WPO5 (space group P212121, #19)
functional: r2SCAN+U
∂Eg/∂p: 62.3 meV/GPa
computed volumetric deformation potential of the energy gap: -3.46 eV
computed slope of the minimum direct gap vs. ln(V/V0): -3.30 eV
fractional change in magnetic moment per fractional change in volume: 0.33
B: 55.6 GPa

NiVO4 (space group Imma, #74)
functional: r2SCAN+U
∂Eg/∂p: 1.9 meV/GPa
computed volumetric deformation potential of the energy gap: -0.25 eV
computed slope of the minimum direct gap vs. ln(V/V0): -0.47 eV
fractional change in magnetic moment per fractional change in volume: 1.13
B: 134 GPa

C20H14O10Zn (space group P-1, #2)
functional: r2SCAN+rVV10
∂Eg/∂p: -4.0 meV/GPa
computed volumetric deformation potential of the energy gap: 0.08 eV
computed slope of the minimum direct gap vs. ln(V/V0): -0.36 eV
B: 19.4 GPa

CaSn4Te5 (space group Immm, #71)
functional: r2SCAN+rVV10
∂Eg/∂p: -58.6 meV/GPa
computed volumetric deformation potential of the energy gap: 2.69 eV
computed slope of the minimum direct gap vs. ln(V/V0): 2.87 eV
B: 45.9 GPa

Li2(BF4)F (space group I41/amd, #141)
functional: DFT (r2SCAN)
∂Eg/∂p: 75.2 meV/GPa
computed volumetric deformation potential of the energy gap: -3.95 eV
computed slope of the minimum direct gap vs. ln(V/V0): -4.12 eV
B: 52.6 GPa

Ca3Sc2Si3O12 (space group Ia-3d)
functional: DFT (r2SCAN)
∂Eg/∂p: 32.0 meV/GPa
computed volumetric deformation potential of the energy gap: -4.61 eV
computed slope of the minimum direct gap vs. ln(V/V0): -4.61 eV
B: 144 GPa

CaCF (space group C2/m, #12)
functional: DFT (r2SCAN)
∂Eg/∂p: -66.2 meV/GPa
computed volumetric deformation potential of the energy gap: 4.41 eV
computed slope of the minimum direct gap vs. ln(V/V0): 3.18 eV
B: 66.5 GPa

BaVF7 (space group P21/m, #11)
functional: DFT (r2SCAN)
∂Eg/∂p: -21.3 meV/GPa
computed volumetric deformation potential of the energy gap: 0.91 eV
computed slope of the minimum direct gap vs. ln(V/V0): 0.34 eV
B: 42.6 GPa

Ba2BiAlS5 (space group Cmc21, #36)
functional: r2SCAN+rVV10
∂Eg/∂p: -17.4 meV/GPa
computed volumetric deformation potential of the energy gap: 0.82 eV
computed slope of the minimum direct gap vs. ln(V/V0): 0.39 eV
B: 46.8 GPa

Na4RuH6 (space group R-3c, #167)
functional: DFT (r2SCAN)
∂Eg/∂p: 59.7 meV/GPa
computed volumetric deformation potential of the energy gap: -1.44 eV
computed slope of the minimum direct gap vs. ln(V/V0): -1.47 eV
B: 24.2 GPa

Ba2BiV3O11 (space group P21/c, #14)
functional: DFT (r2SCAN)
∂Eg/∂p: -17.8 meV/GPa
computed volumetric deformation potential of the energy gap: 0.99 eV
B: 55.8 GPa

tetragonal MgF2
functional: DFT (r2SCAN)
∂Eg/∂p: 66.4 meV/GPa
computed volumetric deformation potential of the energy gap: -6.95 eV
computed slope of the minimum direct gap vs. ln(V/V0): -6.95 eV
B: 105 GPa
measured: bulk modulus = 101.9 GPa (298 K, ultrasonic pulse superposition)

GaTaF6 (space group Fm-3m)
functional: DFT (r2SCAN)
∂Eg/∂p: -561 meV/GPa
computed volumetric deformation potential of the energy gap: 9.17 eV
computed slope of the minimum direct gap vs. ln(V/V0): 9.17 eV
B: 16.4 GPa

Ba2FeO3Br (space group P4/nmm)
functional: r2SCAN+U+rVV10
∂Eg/∂p: 2.2 meV/GPa
computed volumetric deformation potential of the energy gap: -0.11 eV
computed slope of the minimum direct gap vs. ln(V/V0): -0.11 eV
fractional change in magnetic moment per fractional change in volume: 0.04
B: 51.4 GPa

CuP2O6 (space group C2/c, #15)
functional: DFT (r2SCAN)
∂Eg/∂p: -66.3 meV/GPa
computed volumetric deformation potential of the energy gap: 3.18 eV
computed slope of the minimum direct gap vs. ln(V/V0): 3.18 eV
fractional change in magnetic moment per fractional change in volume: 0.04
B: 48.0 GPa

TeSO4 (space group C2/c, #15)
functional: r2SCAN+rVV10
∂Eg/∂p: 10.8 meV/GPa
computed volumetric deformation potential of the energy gap: -0.12 eV
computed slope of the minimum direct gap vs. ln(V/V0): -0.40 eV
B: 11.5 GPa

C10H20CaN2O8S2 (space group P-1, #2)
functional: r2SCAN+rVV10
∂Eg/∂p: -139 meV/GPa
computed volumetric deformation potential of the energy gap: 2.48 eV
computed slope of the minimum direct gap vs. ln(V/V0): 2.09 eV
B: 17.9 GPa

Cd2P3Cl (space group C2/c, #15)
functional: DFT (r2SCAN)
∂Eg/∂p: 10.0 meV/GPa
computed volumetric deformation potential of the energy gap: -0.48 eV
B: 48.1 GPa

AlVO3 (space group P21/m)
functional: r2SCAN+U
∂Eg/∂p: -4.6 meV/GPa
computed volumetric deformation potential of the energy gap: 0.58 eV
computed slope of the minimum direct gap vs. ln(V/V0): 0.57 eV
fractional change in magnetic moment per fractional change in volume: 0.22
B: 128 GPa

C12H6N2O4Pb (space group Pmn21)
functional: r2SCAN+rVV10
∂Eg/∂p: -52.7 meV/GPa
computed volumetric deformation potential of the energy gap: 1.13 eV
computed slope of the minimum direct gap vs. ln(V/V0): 1.13 eV
B: 21.4 GPa

ZnS (space group P3m1, #156)
functional: DFT (r2SCAN)
∂Eg/∂p: 58.8 meV/GPa
computed volumetric deformation potential of the energy gap: -4.62 eV
computed slope of the minimum direct gap vs. ln(V/V0): -4.62 eV
B: 78.5 GPa
measured: ZnS (phase not stated): pressure slope of the gap = 57 meV/GPa, bulk modulus = 76.3 GPa

ordered Hg0.5Zn0.5S (space group Pmn21, #31)
functional: DFT (r2SCAN)
∂Eg/∂p: 34.3 meV/GPa
computed volumetric deformation potential of the energy gap: -2.28 eV
computed slope of the minimum direct gap vs. ln(V/V0): -2.28 eV
B: 66.5 GPa

Ca2Bi10O17 (space group P1)
functional: r2SCAN+rVV10
∂Eg/∂p: -93.7 meV/GPa
computed volumetric deformation potential of the energy gap: 3.56 eV
B: 38.0 GPa

Ba2NF (space group P-3m1, #164)
functional: DFT (r2SCAN)
∂Eg/∂p: -5.0 meV/GPa
computed volumetric deformation potential of the energy gap: 0.26 eV
computed slope of the minimum direct gap vs. ln(V/V0): 0.58 eV
B: 50.7 GPa